Computed values

rhombohedral Mg2Hg3S4Se in R3m by PBE0 => calculated smallest direct gap 1.858 eV
tetragonal CSi9 in I-4 by HSE06@PBE => calculated smallest direct gap 1.732 eV
tetragonal SnZnO2 in P4mm by r2SCAN+D3(BJ) => calculated smallest direct gap 2.241 eV
trigonal ordered HgSe0.5Te0.5 in P3m1, uniaxial strain ∥ [11-20]: +2% by HSE06 (remark: doubtful: the gap is so narrow that the bands may be crossed or inverted) => calculated smallest direct gap 0.065 eV
monoclinic Na2Zn2O3 in P21/c by r2SCAN => calculated smallest direct gap 1.570 eV
monoclinic Sr2InTaO6 in C2/m, +3% (100) biaxial strain by HSE06@PBE => calculated smallest direct gap 5.277 eV [expt.: unstrained Sr2InTaO6 (P21/c): band gap = 3.84 eV (powder, diffuse reflectance)]
tetragonal ordered MgS0.5Se0.5 in P-4m2 by PBEsol => calculated smallest direct gap 2.711 eV
monoclinic HfSiO4 (hafnium orthosilicate) in P2 by BLYP => calculated smallest direct gap 4.705 eV
elpasolite (dipotassium sodium hexafluoroaluminate), -0.75% (111) biaxial strain by HSE06@PBE => calculated smallest direct gap 9.460 eV
YSc4In3N8 in Pm, +2% biaxial strain in the (001) plane by PBEsol => calculated smallest direct gap 1.060 eV
rhombohedral Al6N5As in R32 by optB88-vdW => calculated smallest direct gap 0.654 eV
monoclinic Li2TaNbO6 in C2, (001)-plane biaxial strain: +1.5%, cell clamped out of plane by HSE06@PBE => calculated smallest direct gap 5.814 eV
orthorhombic Ba3AlAs3 in Cmce, strained +2.25% in shear between [010] and [001] by HSE06@PBE => calculated smallest direct gap 1.294 eV
tetragonal SrAl2TiO6 in P4/mmm by GW (G0W0 from PBE) => calculated smallest direct gap 1.686 eV
trigonal Ga4TeSeS2 in P3m1, +1.6% (0001) biaxial strain by HSE06@PBE => calculated smallest direct gap 1.043 eV
monoclinic ZrCl4 (zirconium(IV) chloride) in P2/c, uniaxial strain ∥ [100]: -2% by PBE+D3(BJ) => calculated smallest direct gap 3.638 eV